Q: What does r²SCAN give for BeCu2 (I4/mmm)?
A: The net spin moment is 0.00 μB per atom.

Task: estimate the r²SCAN result for AuRbTe (Pmma) (remark: without LO-TO splitting).
Answer: highest phonon wavenumber at q = 0 (without LO–TO splitting) 192 1/cm

Task: estimate the r²SCAN, for the best-conducting or the mean polarisation result for HgMg2 (P4/nmm).
Answer: energy ħω_pl of the lowest plasma resonance (highest-conductivity or mean polarisation) 10.46 eV

Q: What does r²SCAN give for RhYSr3O6 (R-3c)?
A: The calculated smallest direct band-gap energy Eg,dir is 2.69 eV.

Task: estimate the r²SCAN result for Lu3CuSiS7 (P63).
Answer: static dielectric constant ε0 15.1

Q: What does r²SCAN give for CsF5 (Imm2)?
A: The calculated Kane parameter Ep for the transition across the lowest direct bandgap is 0.00 eV.

Task: estimate the rev-vdW-DF2 result for monoclinic tungsten(IV) oxide.
Answer: average volume per atom 11.2 Å³/atom
As measured, WO2 (P21/c) has a volume of 11.09 Å³/atom (diffraction).

Q: What does r²SCAN give for Lu2ON (R-3m)?
A: The ΔEf is -2.58 eV atom⁻¹.

Task: estimate the r²SCAN+rVV10 result for Bi2SnFr2 (Ibam).
Answer: net spin moment 0.00 μB per atom

Task: estimate the Boltzmann equation in PET-MAD, on a structure that the potential relaxed and DFT didn't result for potassium lanthanum tetrafluoride (P4/mmm) (temperature: 300).
Answer: relative coherence contribution to the lattice thermal conductivity at 300 K (BTE, machine-learned potential) 5 % and fractional four-phonon scattering rate Γ4/Γ_tot of heat-carrying phonons at 300 K from the Boltzmann transport equation (BTE) using an ML interatomic potential 9 %

Q: What does r²SCAN give for LaRuSn (Pnma)?
A: The signed spin polarisation of the current (majority +, minority −) is 0.0 %, the minimum directional plasma frequency is 2.16 eV, the free-carrier plasma frequency along the direction where it is highest is 3.10 eV, the resistivity–MFP product is 24.7 10⁻¹⁶ Ω m², the best-axis ρλ product is 17.6 10⁻¹⁶ Ω m² and the ρλ figure of merit along the least favorable axis is 34.1 10⁻¹⁶ Ω m².

Q: What does r²SCAN give for BaTl6 (R-3m)?
A: The calculated density is 9.97 g/cc, the energy above the lowest-energy combination of other phases is 65 meV/atom, the atomisation energy per atom is 2.24 eV atom⁻¹ and the DOS at the Fermi level is 0.66 per eV per atom.

Q: What does r²SCAN give for Pb4B5P5O24 (C2)?
A: The ΔEf is -2.09 eV atom⁻¹.

Task: estimate the r²SCAN result for CaNiAu2 (Cmcm).
Answer: ΔEf -0.44 eV atom⁻¹

Task: estimate the r²SCAN result for MnLiAs (P4/nmm).
Answer: largest local moment 4.03 μ_B, saturation magnetization 0.00 T and energy gain of the FM state over the most stable alternative spin configuration -421 meV per magnetic atom
In experiments on MnLiAs (P4/nmm), the ordered moment is 3.72 μB (for Mn, at 1.6 K, by neutron diffraction, on a powder).

Task: estimate the r²SCAN result for Sn3Hf4B4 (P-6m2).
Answer: net spin moment 0.00 μB per atom